When Y2S3 (Fddd) is calculated with CHGNet 0.3.0 (machine-learned potential), the volume is 26 Å³ per atom. In the lab, Y2S3 (P21/m) shows a volume of 23.57 Å³/atom (293 K, diffraction).